DFT results

compound, symmetry, system, measured, method, remark, result
Au4MgYZn2, R-3m, "Sc incorporated on the Y sublattice (Sc_Y), 1 out of 4", -, r2SCAN meta-GGA, -, lattice parameter a 4.499 Å; c lattice constant 24.67 Å; ⟨d⟩ from the doped site to its 14 NNs 3.135 Å; relative change in volume per atom -1.714 %
LiLa2FeO6, R-3, "Ra substituting for La, 1 in 8", -, r2SCAN meta-GGA, not the ground state, lattice parameter a 5.475 Å; c lattice constant 13.20 Å; ⟨d⟩ from the doped site to its 9 NNs 2.783 Å; relative change in volume per atom 1.920 %
Ce2PbPd2, P4/mbm, -, "a = 7.911, c = 3.867 Å (diffraction)", r2SCAN meta-GGA, -, lattice parameter a 7.904 Å; c lattice constant 3.741 Å; mass density 9.953 g/cm^3; average distance from each atom to its closest neighbor 2.907 Å; shortest nearest-neighbor distance 2.807 Å
Sc3VRu4, R-3m, -, -, r2SCAN meta-GGA, -, lattice parameter a 4.436 Å; c lattice constant 21.74 Å
Ti3Sn, I4/mmm, "V substituting for Ti (site 1 of 2), 1 in 27", -, r2SCAN meta-GGA, "doubtful: the cells may be in different spin or electronic states, so their differences needn't come from the stated change", lattice parameter a 4.060 Å; c lattice constant 8.751 Å; ⟨d⟩ from the doped site to its 12 NNs 2.928 Å; relative change in volume per atom 0.490 %
orthorhombic PtSi, Pnma, "Zr incorporated on the Pt sublattice (Zr_Pt), 1 out of 16", -, r2SCAN meta-GGA, -, lattice parameter a 5.627 Å; b 3.596 Å; c lattice constant 6.047 Å; ⟨d⟩ from the doped site to its 10 NNs 2.767 Å; relative change in volume per atom 1.469 %
Al5Co4Mn, P4/mmm, -, -, r2SCAN meta-GGA, doubtful, lattice parameter a 2.850 Å; c lattice constant 14.44 Å; mass density 6.026 g/cm^3; average distance from each atom to its closest neighbor 2.461 Å; shortest nearest-neighbor distance 2.435 Å
AlCoCu, F-43m, "Ni incorporated on the Cu sublattice (Ni_Cu), 1 out of 16", -, r2SCAN meta-GGA, -, lattice parameter a 5.579 Å; ⟨d⟩ from the doped site to its 8 NNs 2.393 Å; relative change in volume per atom 5.524 %
FeS4Yb2, I41/amd, -, -, DFT (PBEsol), -, lattice parameter a 7.547 Å; c lattice constant 10.67 Å
AsPtSb, P213, -, -, r2SCAN meta-GGA, -, lattice parameter a 6.259 Å; mass density 10.61 g/cm^3; average distance from each atom to its closest neighbor 2.574 Å; mean interatomic distance between antimony and its 4 nearest neighbouring atoms 2.646 Å
Al2FeMn, P4/mmm, "Ru incorporated on the Fe sublattice (Ru_Fe), 1 out of 8", -, r2SCAN meta-GGA, "doubtful: the cells may be in different spin or electronic states, so their differences needn't come from the stated change", lattice parameter a 2.939 Å; c lattice constant 6.011 Å; ⟨d⟩ from the doped site to its 8 NNs 2.543 Å; relative change in volume per atom 4.292 %
LaO3V, Pnma, -, "a = 5.554, c = 7.85 Å (Guinier X-ray diffraction, on the paper's own axes)", DFT (PBEsol), not the ground state, lattice parameter a 5.496 Å; b 7.771 Å; c lattice constant 5.489 Å